Computed values

Ca8Gd15AgO32 (No. 12) by r²SCAN => volumetric mass density 5.99 g/cm^3, decomposition energy (negative if stable) 95 meV/atom, atomisation energy per atom 6.38 eV per atom
Ba32Y15AgO48F16 (No. 8) by HSE => computed band-gap energy 2.04 eV
Sn2Nb2O7 (No. 15), N at the O position by the study of a defect (r²SCAN+rVV10, against HSE06's band edges, with one trapped carrier's self-interaction removed) => ΔHf of the defect at EF = E_VBM + Eg/2 in its most favorable growth limit 1.90 eV
Cs6Sc8O15 (No. 12) by r²SCAN+rVV10 => volumetric mass density 4.83 g/cm^3, decomposition energy (negative if stable) 44 meV/atom, atomisation energy per atom 5.89 eV per atom
Ni15InAlSi7O32 (No. 8) by r²SCAN+U => net spin moment 0.00 μB per atom
Ti2TaNbC4 (No. 119) by r²SCAN => net spin moment 0.00 μB per atom
CsNaSe2 (No. 26) by G₀W₀@r²SCAN => computed G₀W₀ gap 2.92 eV
Ta6WFe6 (No. 166), (10-11)-oriented surface by r²SCAN => γ_surf 3.01 J/m2
Zn3Se2S (No. 9) by r²SCAN+rVV10 => modulus of rigidity (G) 32 GPa, modulus of elasticity in tension 83 GPa
AgCd2GaO4 (No. 121) by r²SCAN => volumetric mass density 6.53 g/cm^3, decomposition energy (negative if stable) 81 meV/atom, atomisation energy per atom 3.64 eV per atom
half-Heusler ScPdSb by HSE => computed band-gap energy 0.47 eV [measured: band gap 0.23 eV]
ErCuO2 (P63/mmc) by HSE => formation energy per atom -2.56 eV per atom